As measured, Nb (Im-3m) at ambient pressure has a band gap of 0 eV (a metal, no gap).
Q: What does LDA give for Nb (under 10 GPa)?
A: The calculated VBM–CBM gap is 0.00 eV.

In the lab, SrSe (Fm-3m) shows a band gap of 3.81 eV (NaCl type, single crystal, 2 K, indirect, X conduction band to Γ valence band).
Task: estimate the LDA result for rock salt SrSe (space group Fm-3m).
Answer: calculated VBM–CBM gap 2.00 eV

As measured, SiO2 (quartz, P3121) at ambient pressure has a band gap of 9.0 eV (approximate).
Task: estimate the LAK result for quartz (SiO2) (space group P3121) (under 8 GPa).
Answer: calculated VBM–CBM gap 7.26 eV

In the lab, unstrained ZnF2 (P42/mnm) shows a band gap of 7.0 eV.
Q: What does HSE06@PBE give for rutile ZnF2 (space group P42/mnm) (+1% equibiaxial strain in (001))?
A: The calculated VBM–CBM gap is 6.06 eV.

Task: estimate the PBE+D3(BJ)+SOC result for cubic Rb2Se (-0.75% equibiaxial strain in (001)).
Answer: calculated VBM–CBM gap 1.76 eV

Task: estimate the PBEsol result for layered CoLiO2 (space group R-3m) (+1.5% equibiaxial strain in (0001)) (remark: doubtful).
Answer: calculated VBM–CBM gap 0.91 eV

Q: What does HSE06@PBE give for Ga2SeS (space group R3m)?
A: The calculated VBM–CBM gap is 1.90 eV.

Task: estimate the WC result for Al2PSb (space group P-4m2) (+0.75% [001] uniaxial strain).
Answer: calculated VBM–CBM gap 0.53 eV

Task: estimate the r2SCAN result for SnInAg (space group R3m).
Answer: calculated VBM–CBM gap 0.00 eV

Experiment gives TiCs2Cl6 (Fm-3m) an optical gap of 2.54 eV (film, optical absorption onset).
Q: What does PW91 give for vacancy-ordered double perovskite TiCs2Cl6 (+1.6% equibiaxial strain in (001))?
A: The calculated VBM–CBM gap is 2.21 eV.

Task: estimate the HSE03 result for AlGaScN3 (space group P3m1).
Answer: calculated VBM–CBM gap 2.32 eV

Experiment gives GaAs (F-43m) at ambient pressure a band gap of 1.43 eV (bulk).
Q: What does HSE06@PBE give for zinc-blende GaAs (space group F-43m) (at 8 GPa)?
A: The calculated VBM–CBM gap is 1.86 eV.

Task: estimate the PBE+rVV10L result for AgAl4 (space group I4/mmm).
Answer: calculated VBM–CBM gap 0.00 eV

When unstrained BaSe (NaCl type, Fm-3m) is measured, the band gap is 3.42 eV (single crystal, 2 K, indirect, X conduction band to Γ valence band).
Q: What does HSE06@PBE give for rock-salt BaSe (space group Fm-3m) (+1% biaxial strain in the (001) plane)?
A: The calculated VBM–CBM gap is 2.71 eV.

Q: What does PBEsol give for Cu2CaSb2 (space group P-3m1)?
A: The calculated VBM–CBM gap is 0.00 eV.

Q: What does PBEsol give for Ta2RuPt (space group I4/mmm)?
A: The calculated VBM–CBM gap is 0.00 eV.

In experiments on LaH3 (Fm-3m), the optical gap is 1.87 eV.
Task: estimate the SCAN result for fcc LaH3 (remark: doubtful: the gap is so narrow that the bands may be crossed or inverted).
Answer: calculated VBM–CBM gap 0.14 eV

Task: estimate the PBE result for YAs (space group Fm-3m) (on the lattice of ScAs).
Answer: calculated VBM–CBM gap 0.00 eV

Task: estimate the r2SCAN result for IrWGe2 (space group Fm-3m).
Answer: calculated VBM–CBM gap 0.00 eV

Experimentally, YCuO2 (phase not stated) has an optical gap of 3.5 eV.
Q: What does PBE give for delafossite YCuO2 (space group R-3m)?
A: The calculated VBM–CBM gap is 2.65 eV.

Task: estimate the GW (G0W0 from PBEsol) result for Al2GaP2As (space group P3m1) ((0001) biaxial strain, ε∥ = +3%, ε⊥ = 0).
Answer: calculated VBM–CBM gap 1.87 eV

When RuAs2 (Pnnm) is measured, the band gap is 0.69 eV (powder, temperature-dependent resistivity).
Q: What does LAK give for marcasite-type RuAs2 (space group Pnnm)?
A: The calculated VBM–CBM gap is 0.70 eV.

As measured, unstrained SnS2 (berndtite, P-3m1) has a band gap of 2.1 eV.
Q: What does LDA give for 2H-SnS2 (space group P-3m1) (-1.6% biaxial strain in the (0001) plane)?
A: The calculated VBM–CBM gap is 1.17 eV.

Task: estimate the vdW-DF-C09 result for InBPSb (space group R3m) (+3% equibiaxial strain in (0001)).
Answer: calculated VBM–CBM gap 0.36 eV

Q: What does LDA give for ZnAgSb (space group F-43m)?
A: The calculated VBM–CBM gap is 0.00 eV.

Experiment gives BN (h-BN, P63/mmc) a band gap of 6.1 eV.
Q: What does GW (G0W0 from PBE) give for wurtzite BN?
A: The calculated VBM–CBM gap is 6.72 eV.

Q: What does HSE06 give for cubic Rb2S (under 6 GPa)?
A: The calculated VBM–CBM gap is 3.54 eV.

Experiment gives unstrained ScN (Fm-3m) a band gap of 0.9 eV.
Task: estimate the PBE result for rock-salt ScN (space group Fm-3m) (+1% uniaxial strain along [001]).
Answer: calculated VBM–CBM gap 0.00 eV

In the lab, unstrained NaF (Fm-3m) shows a band gap of 11.0 eV.
Task: estimate the GW (G0W0 from PBE) result for villiaumite (NaF) (-0.5% equibiaxial strain in (001)).
Answer: calculated VBM–CBM gap 10.62 eV

Task: estimate the MS2 result for cubic perovskite CaNaF3.
Answer: calculated VBM–CBM gap 5.34 eV

As measured, In0.5Ga0.5N (alloy, wurtzite, P63mc) has a band gap of 1.75 eV (film, 295 K, optical absorption).
Task: estimate the LDA result for GaInN2 (space group P-4m2).
Answer: calculated VBM–CBM gap 0.44 eV

Q: What does HSE06 give for GaIn2PAs2 (space group I-4m2)?
A: The calculated VBM–CBM gap is 0.96 eV.